First-principles data

In experiments on VSi2 (P6422), the volume is 12.82 Å³/atom (diffraction).
Q: What does PET-MAD-S 1.6 (machine-learned potential) give for VSi$_2$ (I4/mmm, tetragonal)?
A: The volume per atom is 12.4 Å3/atom.

Q: What does DFT-PBEsol give for RhNi5Cu2Al8 (Cmmm)?
A: The volume per atom is 12.2 Å3/atom.

Task: estimate the DFT (LDA) result for Ga5Al3Te8 (P3m1) (remark: doubtful: the gap is so narrow that the bands may be inverted).
Answer: reciprocal of the direction-averaged inverse hole effective mass 0.177 m₀

Q: What does DFT-PBE give for CdZnS$_2$ (P-4m2, tetragonal) (at 4.5 GPa)?
A: The electron band mass is 0.16 m₀.